First-principles data

We ran optPBE-vdW on the W-Cu compound W2Cu [P6_3/mmc, No. 194] (on the lattice of V2Cu) and found that its calculated band gap is 0.00 eV.
When indium gallium oxide (InGaO3) [P6_1, No. 169] (-3% uniaxial strain along [0001]) is calculated with GLLB-SC, the calculated band gap is 4.42 eV. When unstrained InGaO3 (β-Ga2O3 type, C2/m) is measured, the band gap is 3.3 eV (approximate).
When In5GaAs3Sb3 [Pmm2, No. 25] (-0.75% biaxial strain in the (100) plane) is calculated with HSE06, the calculated band gap is 0.23 eV.
When elemental selenium (Se) [C2/c, No. 15] is calculated with HSE06+D3(BJ), the calculated band gap is 1.24 eV. When Se (hexagonal tellurium structure) is measured, the band gap is 1.8 eV (298 K).
When Ga5As2Sb3 [I-4m2] is calculated with HSE06, the calculated band gap is 0.75 eV.
We ran rVV10 on C22H8NiO6S12 [P2_1/c, No. 14] and found that its calculated band gap is 0.52 eV.
We ran TM on the Pd-Ag compound Pd3Ag [Cmmm, No. 65] and found that its calculated band gap is 0.00 eV.
When InGaNAs [Pmm2, No. 25] is calculated with HSE06, the calculated band gap is 0.00 eV.
We ran HSE06 on PbSnTeSe [Pmm2, No. 25] (-0.5% uniaxial strain along [100]) and found that its calculated band gap is 0.27 eV.
When ordered HgSe0.8Te0.2 [R3m, No. 160] (+3% biaxial strain in the (0001) plane, other dimensions held) is calculated with r2SCAN, the calculated band gap is 0.00 eV.
We ran r²SCANh on methane (CH4) [I-43m, No. 217] and found that its calculated band gap is 9.28 eV.
We ran r2SCAN on C4H10Br2CuN10 [P-1] (remark: doubtful: the cells may be in different spin or electronic states, so their differences needn't come from the stated change) and found that its calculated band gap is 1.34 eV.
When KAg2AsCl6 [R-3, No. 148] is calculated with M06-HF, the calculated band gap is 8.69 eV.
When ordered In0.5Ga0.5S0.25Se0.75 [Pm, No. 6] (-3.6% biaxial strain in the (001) plane, other dimensions held) is calculated with N12-SX, the calculated band gap is 2.24 eV.
We ran GW (G0W0@HSE06) on carbon bisulfide (CS2) [Pbcn, No. 60] and found that its calculated band gap is 6.27 eV.
We ran HSE06 on Cs2HfBr5I [I4mm] (+1% biaxial strain in the (110) plane) and found that its calculated band gap is 3.88 eV.
When the Ti-Nb-Ni-Pt compound TiNb5NiPt [Pmm2, No. 25] is calculated with HSE06, the calculated band gap is 0.00 eV.
We ran rev-vdW-DF2 on ordered Hf0.5Zr0.25Ti0.25Se2 [C2/m, No. 12] and found that its calculated band gap is 0.00 eV.
We ran HSE06 on purple plague (gold dialuminide) [Fm-3m, No. 225] (+2% biaxial strain in the (111) plane) and found that its calculated band gap is 0.00 eV. Experiment gives unstrained AuAl2 (Fm-3m) a band gap of 0 eV (a metal, no gap).
We ran MS-PBEl on V3Mn4Si [R-3m] (remark: doubtful) and found that its calculated band gap is 0.00 eV.
When HfNb3C3Si [R3m, No. 160] is calculated with r²SCAN+SOC, the calculated band gap is 0.00 eV.
When ordered Hf0.5Zr0.5O2 [P-4m2, No. 115] (+2.4% biaxial strain in the (001) plane, other dimensions held) is calculated with HSE06@PBE, the calculated band gap is 5.89 eV.
We ran HSE06 on SnTe [Pnma] (+2.4% biaxial strain in the (100) plane, other dimensions held) and found that its calculated band gap is 0.95 eV. Measurements on unstrained SnTe (rock salt, Fm-3m) find a band gap of 0.18 eV.
We ran MS0 on C13H12Cl2N2OZn [P-1, No. 2] (at 2 GPa) and found that its calculated band gap is 2.38 eV.